Simulation summary

* GaAgO<sub>2</sub> (space group R-3m, No. 166), fixed AgInO<sub>2</sub> cell: r2SCAN lowest q = 0 optical phonon frequency ν<sub>opt</sub> (minus sign if imaginary) 73.32 1/cm
* AlGaP2 (space group P-4m2), on the lattice of AlGaAs2: LDA lowest q = 0 optical phonon frequency ν<sub>opt</sub> (minus sign if imaginary) 131.5 1/cm, average high-frequency dielectric constant 10.16
* Mg<sub>2</sub>GeHfO<sub>6</sub> (space group Cc, No. 9): PBE cell volume per atom 13.2 A^3/atom
* Nb<sub>2</sub>TaC<sub>3</sub> (space group Amm2, No. 38): PBE cell volume per atom 11.6 A^3/atom
* akimotoite (MgSiO3) (space group R-3), -2% uniaxial strain along [0001]: PBEsol cell volume per atom 8.7 A^3/atom; vs expt.: unstrained MgSiO3 (R-3): volume 8.75 Å³/atom (diffraction)
* ordered NbW<sub>0.5</sub>Mo<sub>0.5</sub>S<sub>4</sub> (space group P-6m2, No. 187): rev-vdW-DF2 cell volume per atom 18.5 A^3/atom
* Mn3Co3Ga2 (space group R-3m): PBE (remark: doubtful) a-axis length 4.080 Å, cell length c 20.34 Å, volumetric mass density 8.173 g/cm3, average nearest-neighbor distance ⟨d<sub>NN</sub>⟩ 2.484 Å, minimum distance from Co to its nearest neighbors 2.467 Å, longest center-to-vertex distance in the Co coordination polyhedron 2.523 Å
* HgRbH<sub>3</sub> (space group Pm-3m, No. 221): PBEsol cell volume per atom 13.9 A^3/atom
* TiO<sub>2</sub> (space group P4<sub>2</sub>/nmc, No. 137), 8 GPa: LDA (remark: doubtful) hole effective mass (harmonic mean over directions) 1.049 m_0; vs expt.: TiO2 (anatase, I41/amd) at ambient pressure: hole mass 0.8 m_e (298 K)
* Al1 O3 Ti1 (space group R3c): PET-OMat-S (machine-learned potential) cell volume per atom 9.8 A^3/atom
* Pb2ZrTiO6 (space group P4/mmm): HSEsol calculated band gap 2.78 eV
* NiMnAs<sub>2</sub>O<sub>6</sub> (space group C2/c, No. 15): PBE+U cell volume per atom 12.2 A^3/atom